DFT results

CaBi2O6 [P-31m], +1% biaxial strain in the (10-10) plane by HSE06 → lattice constant c 5.096 Å, density 6.841 g/cm³, mean distance to the nearest neighbour 2.134 Å, shortest distance from Bi to its first shell of neighbours 2.095 Å, longest distance from Bi to its first shell of neighbours 2.108 Å, strain normal to the (10-10) plane -0.739 %
Ba3SiF2 [Immm] by r²SCAN (remark: doubtful) → lattice constant c 12.30 Å
Cu2BaO2 [I41/amd], +2% biaxial strain in the (001) plane by r²SCAN (remark: doubtful) → lattice constant c 9.895 Å, shortest distance from Ba to its first shell of neighbours 2.602 Å; vs lab value: unstrained Cu2BaO2 (I41/amd): a = 5.722, c = 10.064 Å (diffraction)
InGeP [P63mc] by r²SCAN (remark: doubtful) → lattice constant c 11.47 Å, shortest distance from In to another atom 3.009 Å
C2H6Hg [P21/c] by r2SCAN+D3(BJ) (remark: doubtful) → lattice constant c 7.395 Å
α-BiLi by r²SCAN (remark: doubtful) → lattice constant c 4.229 Å; vs lab value: a = 3.361, c = 4.24 Å (α, L1_0)
RuBaO3 [P63mc], -1.5% biaxial strain in the (10-10) plane by r²SCAN → lattice constant c 4.999 Å, density 6.684 g/cm³, mean distance to the nearest neighbour 2.161 Å, shortest distance from O to its first shell of neighbours 1.989 Å, longest distance from O to its first shell of neighbours 2.006 Å, strain normal to the (10-10) plane 0.823 %
LaPdInGa2 [Imm2] by r²SCAN (remark: doubtful) → lattice constant c 11.03 Å
AuCuCs2Cl2Br4 [I4/mmm], -1% uniaxial strain along [100] by HSE06 → lattice constant c 11.24 Å, density 4.545 g/cm³, mean distance to the nearest neighbour 2.650 Å, shortest distance from Br to its first shell of neighbours 2.459 Å, longest distance from Br to its first shell of neighbours 3.001 Å, mean transverse strain 0.366 %
NiCoVSi3 [R3m], +0.75% uniaxial strain along [1-100] by r²SCAN → lattice constant c 18.84 Å, density 5.381 g/cm³, mean distance to the nearest neighbour 2.318 Å, shortest distance from Si to its first shell of neighbours 2.315 Å, longest distance from Si to its first shell of neighbours 2.678 Å, mean transverse strain -0.183 %
Hf4Ru2NiGa [R-3m] by r²SCAN (remark: doubtful) → lattice constant c 22.47 Å
Al3Ni2 [I4/mmm], +2.4% uniaxial strain along [100] by r²SCAN → lattice constant c 14.07 Å, density 5.277 g/cm³, mean distance to the nearest neighbour 2.462 Å, shortest distance from Al to its first shell of neighbours 2.439 Å, longest distance from Al to its first shell of neighbours 3.037 Å, mean transverse strain -0.992 %; vs lab value: unstrained Al3Ni2 (P-3m1): density = 4.787 g/cm³ (X-ray)